{"compound": "monoclinic HfZr3Ni2Ge2Si2", "space_group": "Cm", "method": "r²SCAN", "shortest Zr–X distance (X in the first shell) [Å]": 2.720, "longest center-to-vertex distance in the Zr coordination polyhedron [Å]": 3.431}
{"compound": "orthorhombic PbVS3", "space_group": "Cmc21", "system": "spins antiparallel between neighbouring (100) planes", "method": "r²SCAN", "net magnetic moment μ [μ_B/atom]": 0.0}
{"compound": "MoSiGe", "space_group": "P3212", "system": "+0.75% biaxial strain in the (11-20) plane", "method": "r²SCAN", "strain energy per atom [meV/atom]": 2.184, "direction-averaged in-plane stress σip (positive for tension) [GPa]": 3.336}
{"compound": "rhombohedral Ni4ZnO8", "space_group": "R-3m", "method": "r²SCAN-L", "net magnetic moment μ [μ_B/atom]": 0.1}
{"compound": "orthorhombic Ti2V2CN3", "space_group": "Cmmm", "method": "TPSS", "electronic density of states near the Fermi level (within about 0.2 eV) [states/eV per atom]": 0.519}
{"compound": "TaW2B4", "space_group": "Immm", "method": "PET-MAD-S 1.6 (machine-learned potential)", "atomic volume [Å^3/atom]": 10}
{"compound": "MnFe", "space_group": "Cmmm", "system": "+2.4% biaxial strain in the (010) plane", "method": "MEAM (force field)", "strain energy per atom [meV/atom]": 4.001, "direction-averaged in-plane stress σip (positive for tension) [GPa]": 1.828}
{"compound": "trigonal Pb3Hg5Te8", "space_group": "P3m1", "method": "r²SCAN", "remark": "doubtful: the gap is so narrow that the bands may be crossed or inverted", "theoretical direct band gap [eV]": 0.075}
{"compound": "Co2Pt2Cu3", "space_group": "C2/m", "system": "-0.75% biaxial strain in the (001) plane", "method": "PBEsol+DMFT", "theoretical Eg [eV]": 0.0}
{"compound": "hexagonal NbC", "space_group": "P-6m2", "system": "uniaxial strain ε = -0.8% along [0001]", "measured": "unstrained NbC (phase not stated): band gap 0 eV (a metal, no gap)", "method": "PBEsol+SOC", "theoretical Eg [eV]": 0.0}
{"compound": "cubic Li2RhGa", "space_group": "F-43m", "measured": "volume 13.72 Å³/atom (diffraction)", "method": "GGA-PBEsol", "atomic volume [Å^3/atom]": 13}
{"compound": "V6SnSb", "space_group": "Pm-3", "method": "HISS", "atomic volume [Å^3/atom]": 14}
{"compound": "hexagonal Ca5MgSe6", "space_group": "P-62m", "method": "HSE", "E_f [eV atom⁻¹]": -2.0}
{"compound": "CoPSe", "space_group": "P21/c", "system": "at 12 GPa", "method": "HSE", "theoretical Eg [eV]": 0.9}
{"compound": "orthorhombic V3NbW2Ag2", "space_group": "Pmm2", "system": "3 GPa", "method": "HSE", "atomic volume [Å^3/atom]": 15}
{"compound": "monoclinic HfNb2Sn", "space_group": "P21/m", "method": "GGA-PBEsol", "E_f [eV atom⁻¹]": -0.2}
{"compound": "In8P3Sb5", "space_group": "Cm", "system": "Cm order with 29% unlike pairs", "method": "PET-OMat-S (machine-learned potential)", "atomic volume [Å^3/atom]": 32}
{"compound": "monoclinic AgCuSnTe3", "space_group": "P21/m", "system": "uniaxial strain ε = -0.8% along [100]", "method": "r²SCAN", "unit cell dimension a [Å]": 8.293, "cell parameter along the b axis [Å]": 4.340, "unit-cell edge length c [Å]": 8.824, "ρ [g/cm3]": 7.042, "average nearest-neighbour interatomic distance [Å]": 2.808, "shortest Sn–X distance (X in the first shell) [Å]": 2.985}
{"compound": "tetragonal TiRu5Al4", "space_group": "P4/mmm", "system": "5 GPa", "method": "HSE", "electronic density of states near the Fermi level (within about 0.2 eV) [states/eV per atom]": 0.423}
{"compound": "monoclinic LaGaTeSe", "space_group": "Pm", "method": "GGA-PBEsol", "atomic volume [Å^3/atom]": 26}
{"compound": "cubic MgTaCu4", "space_group": "F-43m", "system": "biaxial ε∥ = +1.5%, (001) plane", "method": "sX-LDA", "electronic density of states near the Fermi level (within about 0.2 eV) [states/eV per atom]": 0.547}
{"compound": "C6H12O6Re2S2", "space_group": "P-1", "method": "TASK", "remark": "doubtful", "hole conductivity effective mass (directional harmonic mean) [m0]": 4.858}
{"compound": "monoclinic La2Zr2O7", "space_group": "C2/m", "method": "SCAN+rVV10", "theoretical direct band gap [eV]": 4.507}
{"compound": "ScAuGa", "space_group": "P-6m2", "method": "OFR2", "atomic volume [Å^3/atom]": 18}